Calculations on orthorhombic Zr2Nb2CN3 (Cmmm) with PET-OMat-S (machine-learned potential) yield a volume of 12 Å³ per atom.
Calculations on rhombohedral CsLuTe2 (R-3m) with r²SCAN yield a volume of 38 Å³ per atom.
With BLYP, we obtain for tetragonal WAl (P4/nmm) a volume of 16 Å³ per atom.
Calculations on ferroelectric LiNbO3 (R3c) (at 12 GPa) with revPBE0 yield a volume of 10 Å³ per atom. Experiment gives LiNbO3 (R3c) at ambient pressure a volume of 10.61 Å³/atom (293 K, diffraction).